{"compound": "Nb", "space_group": "Im-3m", "system": "(111) surface, 7.6 Å film", "method": "DFT-r2SCAN", "work function φ [eV]": 3.7, "observed": "work function 4.37 eV (single crystal, (111) face, recommended from several methods)"}
{"compound": "(010)-oriented MoGeSi surface", "space_group": "P2₁/m, monoclinic", "system": "film 6.8 angstroms in thickness", "method": "DFT-PBE", "work function φ [eV]": 4.6}
{"compound": "(100)-oriented W₂Ga₅ surface", "space_group": "P4/mbm, tetragonal", "system": "film 13.6 angstroms in thickness", "method": "DFT-PBEsol", "work function φ [eV]": 4.7}
{"compound": "(010)-oriented AuCdSn₈ surface", "space_group": "C222, orthorhombic", "system": "film 5.9 angstroms in thickness", "method": "DFT-PBEsol", "work function φ [eV]": 3.9}
{"compound": "AlCu", "space_group": "R-3m", "system": "(11-20) surface, 5.6 Å film", "method": "DFT-PBE", "work function φ [eV]": 4.0}
{"compound": "TaS₂", "system": "niobium dopant on a tantalum site in a sheet, x_Nb = 25%", "method": "rSCAN", "remark": "doubtful", "work function φ [eV]": 5.3}
{"compound": "(001)-oriented PtSn₄ surface", "space_group": "Ccce, orthorhombic", "system": "film 6.4 angstroms in thickness", "method": "DFT-PBE", "work function φ [eV]": 4.0, "observed": "PtSn4 (orthorhombic PtSn4, Ccce): work function 4.7 eV (film, (010) face, photoemission secondary electron cut-off)"}
{"compound": "1T-CrTe₂", "space_group": "P-3m1, trigonal", "system": "2D sheet, 4 ML", "method": "DFT (LDA)", "work function φ [eV]": 5.3}
{"compound": "AuBr", "system": "selenium dopant on a bromine site in a sheet, 1 out of 18", "method": "DFT (LDA)", "work function φ [eV]": 5.1}
{"compound": "(110)-oriented Mn₂FeNi surface", "space_group": "P4/mmm, tetragonal", "system": "film 8.0 angstroms in thickness", "method": "DFT-r2SCAN", "remark": "doubtful", "work function φ [eV]": 4.4}
{"compound": "(110)-oriented Al₂MnCu surface", "space_group": "P4/mmm, tetragonal", "system": "film 4.0 angstroms in thickness", "method": "DFT-PBEsol", "work function φ [eV]": 4.6}
{"compound": "YScInN3", "space_group": "Imm2", "system": "(100) surface, 5.0 Å film", "method": "PBE+rVV10L", "work function φ [eV]": 3.9}